We ran r2SCAN meta-GGA on SiN2 [Pa-3] and found that its energy of formation is -0.63 eV per atom.
We ran HSEsol on Y3GaO6 [Cmc21] and found that its net moment is 0.00 μB per atom.
When Sc6Te3Se2 [C2/m, #12] is calculated with r2SCAN meta-GGA, the elongation of the equilibrium shape is 1.01, the flatness of the equilibrium shape is 1.008, the share of the equilibrium shape on its main form of face is 65 %, the mean surface energy of the equilibrium shape is 0.48 J/m², the formation energy of a 5 nm particle is -1.184 eV per atom and the sphericity of the equilibrium shape is 0.81.
When Cs3Ta(O2)4 [I-42m, #121] is calculated with r2SCAN+rVV10, the volume is 18.4 Å³ per atom.
When the SrRhPtSn2 (101) surface [P4/nmm, #129] is calculated with r2SCAN meta-GGA, the surface energy is 1.05 J/m².
When RbLaSe4 [P4/nbm] is calculated with r2SCAN+rVV10, the density is 5.00 g/cm³, the energy above competing phases is 7 meV/atom and the cohesive energy is 4.06 eV/atom.
We ran r2SCAN+rVV10 on stannite CuZn2GaSe4 and found that its density is 5.48 g/cm³, its energy above competing phases is 4 meV/atom and its cohesive energy is 3.36 eV/atom.
When GeSiSe3 [C2/m, #12] is calculated with rev-vdW-DF2, the density is 4.49 g/cm³ and the energy above competing phases is 48 meV/atom.
We ran HSE06 hybrid DFT on ScIn(PO4)2 [C2/m, #12] and found that its volume is 12.1 Å³ per atom.
When the VAl (111) surface [Cmmm, #65] is calculated with r2SCAN meta-GGA, the adsorption energy of H by r2SCAN is -0.76 eV, the adsorption energy of Cl by r2SCAN is -1.89 eV and the adsorption energy of H less that of Cl by r2SCAN is 1.14 eV.
We ran RPA, on RPBE's structures on the MgZr2Cu (001) surface [P4mm, #99] and found that its adsorption energy of CO in the RPA is -1.31 eV.
We ran r2SCAN meta-GGA on the (111) surface of Pt3Sn2 [Cmcm] and found that its surface energy is 1.21 J/m².
We ran r2SCAN meta-GGA on ThPt2Ge2 [P4/nmm, #129] and found that its volume is 19.1 Å³ per atom.
We ran r2SCAN meta-GGA on the CaZn11 (110) surface [I4_1/amd, #141] and found that its work function is 3.93 eV.
We ran r2SCAN meta-GGA on the Zr4O (2-1-13) surface [R-3, #148] and found that its surface energy is 1.90 J/m².
We ran r2SCAN+D4 on Si2Te [Cmcm] and found that its shear modulus is 21 GPa and its Young's modulus is 52 GPa.
We ran r2SCAN meta-GGA on the HfZr3O8 (111) surface [P1, #1] and found that its adsorption energy of NH3 on a metal or metalloid ion is -1.26 eV.
We ran r2SCAN+rVV10 on the Ti3P-type Ta3Si (101) surface and found that its surface energy is 3.15 J/m².
We ran r2SCAN meta-GGA on a neutral O vacancy (V(O)) in Bi5Ir2O12 [C2/m, #12] and found that its change of the net moment by a vacancy is 0.53 μB.
When In2Te [P-3m1, #164] (pH: 7) is calculated with a Pourbaix diagram (r2SCAN+rVV10, with tabulated energies of ions and oxides), the driving force to decompose in water at pH 7 and 0 V is 0.28 eV per atom, the share of its atoms other than O and H that dissolve or leave as gas at pH 7 and 0 V is 0.00 % and the volume of the solids with oxygen that it turns into at pH 7 and 0 V, over its own is 0.9.
When B2 MnNi [Pm-3m, #221] is calculated with r2SCAN meta-GGA, the size of the spin polarisation at Fermi level is 40 %.
When HgZnTe2 [P-4m2, #115] is calculated with r2SCAN meta-GGA, the energy of formation is -0.37 eV per atom.
When DyCu5Ga7 [Imm2, #44] is calculated with r2SCAN meta-GGA (remark: 4f moments left out), the net moment is 0.00 μB per atom.
When rock-salt LaTe [Fm-3m] is calculated with GGA-PBEsol, the shear modulus is 24 GPa and the Young's modulus is 63 GPa.